DFT results

TiS2 in Pa-3, cubic was studied in DFT (PBEsol), where its volume equals 17.4 Å³ per atom. Experiment gives TiS2 (C2/m) a volume of 39.12 Å³/atom (diffraction).
Within AM05, SiGe in I-4m2, tetragonal is found to have a volume of 16.6 Å³ per atom.
Within PET-MAD-S 1.6 (machine-learned potential), TaMoAs3 in C2/m, monoclinic is found to have a lowest optical phonon at the zone centre (negative if imaginary) of 85.45 cm⁻¹.
Within DFT (PBEsol), Ba2AlTaO6 in P4/mmm (-2% biaxial strain in the (001) plane) is found to have a lowest optical phonon at the zone centre (negative if imaginary) of 107.6 cm⁻¹ and a mean electronic relative permittivity of 4.962.
MoWN2 in P-3m1, trigonal was studied in DFT (PBEsol), where its density of states within about 0.2 eV of the Fermi level equals 0.436 states/eV per atom and its mean Fermi velocity equals 7.391 10⁵ m/s.
GaInS2 in P-6m2, hexagonal was studied in HSEsol, where its theoretical smallest direct gap equals 1.756 eV.
Na2CuF4 in P21/c (-0.75% biaxial strain in the (100) plane) was studied in DFT (PBEsol) (remark: doubtful), where its hole mass (harmonic mean over directions) equals 6.748 m_e.
ZnBaNF in P4/nmm, tetragonal was studied in HSE06@PBE, where its theoretical band gap equals 2.61 eV.
TaTiGe2 in Pmm2, orthorhombic (+3.6% biaxial (001) strain at constant perpendicular cell length) was studied in DFT (PBE), where its density of states within about 0.2 eV of the Fermi level equals 0.489 states/eV per atom and its mean Fermi velocity equals 5.810 10⁵ m/s.
Within DFT-LDA, Ni in Fm-3m is found to have a net moment of 0.58 μB per atom. In the lab, it shows a saturation moment per atom of 0.606 μB (extrapolated to 0 K).
Within DFT (PBE), SnSiC2 in P3m1, trigonal (P3m1-ordered, unlike-pair fraction 12%) is found to have an energy relative to the P63mc order of 22.96 meV/atom.
Within DFT (PBE), L12 TiPd3 in Pm-3m is found to have a volume of 15.1 Å³ per atom. In the lab, TiPd3 (Pm-3m) shows a volume of 13.94 Å³/atom (diffraction).
MgCu6Zn in P4/mmm was studied in PBEsol+D3, where its theoretical band gap equals 0.00 eV.
Within PET-OMat-S (machine-learned potential), AlGa5P5Sb in P3m1, trigonal (keeping the Ga5AlAs5Sb lattice) is found to have a bulk modulus of 40 GPa.
Mg2CaSb2 in P-3m1, trigonal was studied in r2SCAN meta-GGA, where its volume equals 28.5 Å³ per atom. Measurements on it find a volume of 28.51 Å³/atom (diffraction).
YZnNa3Se4 in P-43m, cubic was studied in PET-OMat-S (machine-learned potential) (remark: without LO-TO splitting), where its top optical phonon equals 251 cm⁻¹.
Sn2ZnMgO6 in R3, rhombohedral was studied in SevenNet-0 (machine-learned potential), where its shear modulus (Hill average) equals 51.06 GPa, its Young's modulus (Hill average) equals 136.9 GPa, its elastic constant C11 equals 254.9 GPa, its elastic constant C12 equals 124.8 GPa, its elastic constant C13 equals 89.01 GPa and its elastic constant C33 equals 194.2 GPa.
A sheet of Pt2STe was studied in DFT-LDA (remark: doubtful), where its work function equals 4.81 eV.
Within DFT (PBEsol), HfTi2Sr3O9 in P4/mmm, tetragonal is found to have a theoretical band gap of 1.71 eV.
AlScO3 in R3c, rhombohedral was studied in DFT (PBE) (remark: doubtful), where its mean electron mass equals 2.75 electron masses.
Within SevenNet-0 (machine-learned potential), BaNbMnP2 in I-4m2 is found to have an elastic constant C44 of 27.91 GPa.
Within DFT-LDA, NbSeTe in P-6m2, hexagonal (P-6m2-ordered, unlike-pair fraction 5%) (remark: doubtful) is found to have a density of states within about 0.4 eV of the Fermi level of 0.773 states/eV per atom.
TaNbC2 in C2/m was studied in PET-MAD-S 1.6 (machine-learned potential), where its volume equals 11.2 Å³ per atom.
Within MS2, perovskite BiSrO3 is found to have a theoretical smallest direct gap of 1.272 eV.